Within r2SCAN meta-GGA, EuPdAs (space group P6<sub>3</sub>/mmc) is found to have an atomic volume of 22.1 Å³/atom.

Experimentally, NaSbS2 (P-1) has a volume of 23.95 Å³/atom (diffraction). Within r2SCAN+rVV10, monoclinic NaSbS2 (space group C2/c) is found to have an atomic volume of 23.6 Å³/atom.

LiOH·3H<sub>2</sub>O (space group P1) was studied in r2SCAN+rVV10, where its atomic volume equals 7.2 Å³/atom.

SrNbN2 (space group P4/nmm) was studied in r2SCAN meta-GGA, where its atomic volume equals 15.8 Å³/atom.

KRh<sub>3</sub>O<sub>6</sub> (space group P-31m) was studied in r2SCAN meta-GGA, where its atomic volume equals 15.5 Å³/atom.

SrZnSi2O6 (space group P1) was studied in GGA-PBE, where its atomic volume equals 13.8 Å³/atom.

Within r2SCAN meta-GGA, RbFeCl3 (space group I4/mcm) is found to have an atomic volume of 24.3 Å³/atom.

Within r2SCAN+rVV10, LiCoCl<sub>4</sub> (space group P2/c) is found to have an atomic volume of 18.6 Å³/atom.

Within r2SCAN+rVV10, BiVI<sub>5</sub>Br (space group Cc) is found to have an atomic volume of 37.9 Å³/atom.

Mg<sub>5</sub>Be<sub>2</sub>B<sub>12</sub> (space group R-3m) was studied in GGA-PBE, where its atomic volume equals 9.1 Å³/atom.

Within r2SCAN meta-GGA, ThZr<sub>2</sub>O<sub>6</sub> (space group C2/c) is found to have an atomic volume of 13.2 Å³/atom.

Cs2AcTe2 (space group R-3m) was studied in r2SCAN+rVV10, where its atomic volume equals 56.5 Å³/atom.